When 3R-molybdenum(IV) sulfide (P = 2 GPa) is calculated with vdW-DF-cx, the calculated smallest direct gap is 1.829 eV.
When silicon dioxide (No. 182) (shear strain of +3.38% between the [112̄0] and [11̄00] directions) is calculated with HSE, the calculated smallest direct gap is 7.335 eV, the strain-induced change in total energy is 1.849 meV atom⁻¹ and the stress in shear is 1.269 GPa. In experiments on unstrained SiO2 (P42/mnm), the optical gap is 8.75 eV (single crystal, 290 K, optical absorption threshold).
We ran HSE on CaSnN2 (I-42d) and found that its calculated smallest direct gap is 2.396 eV and its hole effective mass m_h* harmonically averaged over directions is 0.889 m_e. Measurements on CaSnN2 (R-3m) find a band gap of 2.3 eV (UV-vis diffuse reflectance).
When ZrMnCoGe (F-43m) (+3% biaxial strain in the (001) plane) is calculated with HSE, the calculated smallest direct gap is 1.345 eV, the strain-induced change in total energy is 28.60 meV atom⁻¹ and the ⟨σ_∥⟩ (tension positive) is 10.89 GPa.
When CdSe (P42/mnm) (+2.4% shear strain between [110] and [001]) is calculated with HSE, the calculated smallest direct gap is 1.612 eV, the strain-induced change in total energy is 0.686 meV atom⁻¹ and the stress in shear is 0.301 GPa. In the lab, unstrained CdSe (hexagonal, P63mc) shows a band gap of 1.7 eV.
We ran HSE on sodium potassium niobate (No. 160) and found that its calculated smallest direct gap is 3.711 eV.
When MgCdO2 (R-3m) (+0.8% biaxial strain in the (0001) plane) is calculated with HSE, the calculated smallest direct gap is 3.358 eV.
When CdMg4S2Se3 (Imm2) is calculated with HSE12s+SOC, the calculated smallest direct gap is 3.013 eV.
We ran evGW0@r2SCAN on CdSnSeO₆ (No. 149) and found that its calculated smallest direct gap is 3.814 eV.
We ran HISS on Fr₂PbCl₄ (No. 139) and found that its calculated smallest direct gap is 3.660 eV, its hole effective mass m_h* harmonically averaged over directions is 0.339 m_e, its G_Hill is 7.16 GPa, its polycrystalline Young's modulus (Hill) is 18.91 GPa, its stiffness matrix element C11 is 40.59 GPa and its stiffness matrix element C12 is 4.75 GPa.
We ran HSE on Co₂SbAsTe₂ (No. 4) and found that its calculated smallest direct gap is 0.969 eV.
We ran GGA-PBEsol on ordered Sc₀.₅Al₀.₅N (No. 59) (-1.5% strain applied along the [100] axis) and found that its calculated smallest direct gap is 0.792 eV.
We ran rVV10 on TlSrFCl2 (P21/m) (on the lattice of TlCdFCl2) and found that its calculated smallest direct gap is 4.019 eV.
When InAl₃P₃Sb (No. 156) is calculated with HSE, the calculated smallest direct gap is 1.049 eV, the hole effective mass m_h* harmonically averaged over directions is 0.280 m_e, the G_Hill is 39.93 GPa, the polycrystalline Young's modulus (Hill) is 101.5 GPa, the stiffness matrix element C11 is 130.5 GPa and the stiffness matrix element C12 is 48.63 GPa.
We ran TASK on InGaB₂N₄ (No. 121) (+1.6% strain along the [001] axis, no transverse cell relaxation) and found that its calculated smallest direct gap is 2.640 eV.
When GaAl₂BAs₄ (No. 160) (keeping the GaAl₂BP₄ lattice) is calculated with GGA-PBEsol, the calculated smallest direct gap is 0.530 eV.